DFT results

Task: estimate the DFT-HSE06 result for Ni7O8 (nickel oxide) [Fm-3m].
Answer: bandgap calculated with the HSE06 hybrid functional 2.45 eV

Task: estimate the DFT-HSE06 result for Ba2Mn2P2O [R-3m].
Answer: bandgap calculated with the HSE06 hybrid functional 0.53 eV

Q: What does DFT-HSE06 give for CuSCN [P63mc]?
A: The bandgap calculated with the HSE06 hybrid functional is 3.20 eV.
As measured, it has a band gap of 3.6 eV.

Q: What does DFT-HSE06 give for Ac2CoMnO6 (actinium cobalt manganese oxide) [C2/m]?
A: The bandgap calculated with the HSE06 hybrid functional is 2.11 eV.

Task: estimate the DFT-HSE06 result for Li13Co6RuO20 [P1].
Answer: bandgap calculated with the HSE06 hybrid functional 2.43 eV

Q: What does DFT-HSE06 give for MnTcO3 (manganese technetium oxide) [R3c]?
A: The bandgap calculated with the HSE06 hybrid functional is 2.47 eV.

Q: What does DFT-HSE06 give for MnNbI6 [R3]?
A: The bandgap calculated with the HSE06 hybrid functional is 1.06 eV.

Task: estimate the DFT-HSE06 result for CoMnS2 (cobalt manganese sulfide) [Pmc21].
Answer: bandgap calculated with the HSE06 hybrid functional 2.04 eV